- trigonal Hg3SeTe2 [P3m1, #156], constrained to the Cd3SeTe2 lattice: PBEsol mean distance to the nearest neighbour 2.737 Å, mean distance from the Hg site to its 4 nearest neighbours 2.756 Å
- cubic BiLa2O6Sc [Fm-3m, #225]: r²SCAN volume 15.4 Å³/atom
- rhombohedral Bi2Te3 [R-3m, #166], (0001) plane strained biaxially by +1%: CHGNet 0.3.0+D3(BJ) (machine-learned potential) volume 33.7 Å³/atom [observed: unstrained Bi2Te3 (R-3m): volume 33.87 Å³/atom (diffraction)]
- trigonal As4Si3 [P31c, #159], (0001) plane strained biaxially by -1.2%: HSE03 computed smallest direct gap 0.641 eV
- As, two-dimensional crystal: HSE06 (remark: doubtful: this k-mesh is coarse for a metal) electron affinity 3.60 eV
- Ga3P2As [Imm2]: GFN1-xTB (tight binding) shear modulus (Hill average) 34.98 GPa, Young's modulus (Hill average) 88.97 GPa, Poisson's ratio (Hill average) 0.272, Vickers hardness (empirical estimate) 5.282 GPa, longitudinal speed of sound in a polycrystal 5.168 km/s, transverse speed of sound in a polycrystal 2.894 km/s
- tetragonal Cu2HfO4V [P4/mmm, #123]: PET-OMat-S (machine-learned potential) volume 10.6 Å³/atom
- orthorhombic GeHfSi [F222, #22]: r2SCAN+rVV10 formation energy -0.48 eV/atom
- Ruddlesden-Popper MnO4Sr2: PBEsol magnetic moment 0.00 μB/atom
- triclinic GeS3SeSn [P1, #1]: PBE electron effective mass 0.31 m_e
- cubic BrCs2I [Fm-3m, #225], (001) plane strained biaxially by +1.6%: PBEsol lowest optical phonon at the zone centre (negative if imaginary) 49.36 cm⁻¹, mean electronic relative permittivity 3.263
- MgZn3O4 [Cm], +0.5% uniaxial strain along [001]: PBEsol electron effective mass 0.20 m_e
- orthorhombic N2SiZn: LDA electron effective mass 0.38 m_e
- rhombohedral As3In4P [R3m, #160], under uniaxial strain of +2.4% in the [11-20] direction: r²SCAN energy relative to the unstrained cell 3.879 meV/atom, uniaxial stress, positive in tension 1.848 GPa
- SbVBr8 [P2], -4.5% biaxial strain in the (010) plane: PBE+D3(BJ) lattice constant a 6.133 Å, lattice constant b 7.975 Å, lattice constant c 6.267 Å, density 4.639 g/cm³, mean distance to the nearest neighbour 2.473 Å, shortest distance from V to its first shell of neighbours 2.316 Å
- tetragonal Ca2O6SnZr [I4/m, #87]: PBE volume 13.2 Å³/atom